Crystal & Space group & System & observed & Functional & Remark & Result \\
\hline
WV2O6 & P42/mnm & Pd substituting for V, 1 in 8 & - & HSE06 hybrid DFT & doubtful: it includes the strain energy of another functional's geometry & substitution energy E_sub 7.06 eV \\
InAl2P3 & P3m1, trigonal & neutral missing Al atom (site 1 of 4), 48-atom cell & - & PBEsol+SOC & doubtful & net spin magnetic moment per cell 0.993 μ_B \\
Pb3S2Se & P21/m & (010) surface, 6.3 Å film & - & GGA-PBEsol & - & surface energy per unit area 0.52 J/m^2 \\
Nb2Te & P4/nmm & - & - & HSE06+D3(BJ) & - & near-Fermi-level density of states (DOS, window half-width ≈ 0.2 eV) 0.608 states/eV per atom \\
TlSbSe2 & P1, triclinic & As substituting for Se (site 1 of 8), 1 in 16 & - & GGA-PBEsol & - & substitution energy E_sub 1.27 eV \\
CuIrS2 & R-3m, rhombohedral & - & - & PET-OMat-S (machine-learned potential) & - & volume 18.7 Å^3/atom \\
Ti2TaSb & P4/mmm & - & - & GGA-PBEsol & - & near-Fermi-level density of states (DOS, window half-width ≈ 0.2 eV) 0.725 states/eV per atom; Fermi velocity averaged over the Fermi surface 3.379 10⁵ m/s; shear modulus (VRH average) 80.45 GPa; isotropic Young's modulus in the Voigt–Reuss–Hill (VRH) scheme 204.4 GPa; C11 227.6 GPa; C12 119.1 GPa \\
rutile VO2 & P42/mnm & Ti substituting for V, 1 in 8 & - & DFT-LDA & - & near-Fermi-level density of states (DOS, window half-width ≈ 0.4 eV) 0.598 states/eV per atom; spin polarization ratio near the Fermi energy 49.48 %; net spin magnetic moment per cell 6.698 μ_B; maximum local spin moment 1.124 μ_B \\
CaCrP2O7 & P-1, triclinic & - & - & PBEsol+DMFT & not the ground state & largest lasting magnetic moment of any d shell in the paramagnetic regime 3.918 μ_B; largest instantaneous d-shell magnetic moment 3.963 μ_B \\
Co8Ge & I4/mmm & neutral Co vacancy (next to 10 Co and 2 Ge), 27-atom cell & - & PBEsol+DMFT & - & largest lasting magnetic moment of any d shell in the paramagnetic regime 1.010 μ_B; largest instantaneous d-shell magnetic moment 1.666 μ_B \\
L12 VRh3 & - & Ag substituting for Rh, 1 in 24 & - & v2-sregTM & - & near-Fermi-level density of states (DOS, window half-width ≈ 0.4 eV) 0.772 states/eV per atom \\
BaMn2PAs & I4mm & Te substituting for As, 1 in 5 & - & r2SCAN+rVV10 & - & spin polarization ratio near the Fermi energy -27.94 %; net spin magnetic moment per cell 43.59 μ_B; maximum local spin moment 4.028 μ_B \\
CoRh2Se4 & Fd-3m, cubic & - & - & HSE03 & - & theoretical energy band gap 0.00 eV \\
CaMg5Y4 & P4/mmm, tetragonal & (101) face, 11.1 Å film & - & GGA-PBEsol & - & work function φ 3.14 eV \\
YSi3 & I4/mmm & Bi substituting for Y (12-fold site), 1 in 8 & - & MACE-MPA-0 (machine-learned potential) & - & substitution energy E_sub 4.28 eV \\
NaSrRhF6 & P312, trigonal & neutral O in an interstitial position, 27-atom cell & - & HSE06 hybrid DFT & - & theoretical largest Eg near the Fermi energy 1.649 eV; theoretical gap between the highest occupied and lowest unoccupied levels 1.649 eV; net spin magnetic moment per cell 2 μ_B; maximum local spin moment 0.907 μ_B \\
La2Y3 & R-3m, rhombohedral & - & - & BEEF-vdW & - & near-Fermi-level density of states (DOS, window half-width ≈ 0.2 eV) 1.411 states/eV per atom \\
Ti2Sn & P63/mmc, hexagonal & Pd substituting for Sn, 16.7% Pd & - & HSE12 & - & near-Fermi-level density of states (DOS, window half-width ≈ 0.4 eV) 0.544 states/eV per atom \\
Y2Rh2Zn & Immm, orthorhombic & (010) face, 5.8 Å film & - & HSE06 hybrid DFT & doubtful & near-Fermi-level density of states (DOS, window half-width ≈ 0.2 eV) 0.354 states/eV per atom \\
TiTaRu6 & P4/mmm, tetragonal & neutral Ta antisite on the Ru site (next to 8 Ru and 4 Ti), 32-atom cell, from the pure elements & - & r2SCAN+SOC & doubtful: it includes the strain energy of another functional's geometry & ΔEf -0.87 eV \\
MgRuNiGa & F-43m, cubic & neutral Ni antisite on the Mg site, 32-atom cell, from the pure elements & - & HSE06 hybrid DFT & doubtful: it includes the strain energy of another functional's geometry & ΔEf 0.74 eV \\
Hf2TaNb3C6 & P-3m1 & neutral Ta-on-Hf antisite, 36-atom cell, from the pure elements & - & AM05 & doubtful: it includes the strain energy of another functional's geometry & ΔEf 0.94 eV \\
CaMgP2Te6 & R3, rhombohedral & - & - & MACE-MPA-0+D3(BJ) (machine-learned potential) & - & bulk modulus K 24 GPa \\
YTaN2O & Pnma, orthorhombic & - & YTaN2O (alloy, Pnma): band gap 2.1 eV (diffuse reflectance) & HSE06 hybrid DFT & - & theoretical direct band gap 2.104 eV \\